compound, symmetry, method, formation energy [eV/atom], experiment
monoclinic magnesium niobate (MgNb2O6), C2/m, DFT (r2SCAN), -2.92, "MgNb2O6 (Pbcn): formation enthalpy -2576 kJ/mol (powder, DSC heat of reaction of MgO with Nb2O5)"